Computed values

Compound  Space group  System  Theory  Volume [Å³/atom]  lab value
tetragonal lead mercury sulfide (Pb$_{2}$Hg$_{3}$S$_{5}$)  I-4m2  -  PBEsol  28.8  -
hexagonal ordered TiTa$_{1.5}$Nb$_{0.5}$N$_{3}$  P-6m2  -  r2SCAN  10.3  -
trigonal PbSiC$_{2}$  P3m1  -1.5% isotropic strain within the (10-10) plane  PW91  14.3  -
monoclinic platinum palladium nickel silicide (PtPdNi$_{2}$Si$_{4}$)  Pm  +1.6% isotropic strain within the (001) plane  PBEsol  13.6  -
orthorhombic AlIn$_{2}$P$_{2}$Sb  Imm2  -1% axial strain in the [001] direction  r2SCAN  26.7  -
monoclinic ordered Cd$_{0.75}$Hg$_{0.25}$Te  Cm  -1.5% isotropic strain within the (010) plane  PBEsol  33.9  -
orthorhombic ordered Ba$_{0.5}$Sr$_{0.5}$RuO$_{3}$  Amm2  -  PBEsol  12.4  -
trigonal yttrium aluminum silicide (YAl$_{2}$Si$_{2}$)  P-3m1  -  PBE  20.1  volume 20.06 Å³/atom (diffraction)
Sn2AsBr  Amm2  at 1.5 GPa  LDA  25.2  -
tetragonal titanium niobium vanadium nitride (Ti$_{2}$Nb$_{2}$VN$_{5}$)  I4mm  +2% isotropic strain within the (100) plane  BLYP  10.7  -
monoclinic ZnCd$_{2}$SSe$_{2}$  Cm  -  LDA  24.4  -
tetragonal silver manganese tin sulfide (Ag$_{2}$MnSnS$_{4}$)  I-42m  -1% isotropic strain within the (001) plane  PBEsol  22.4  -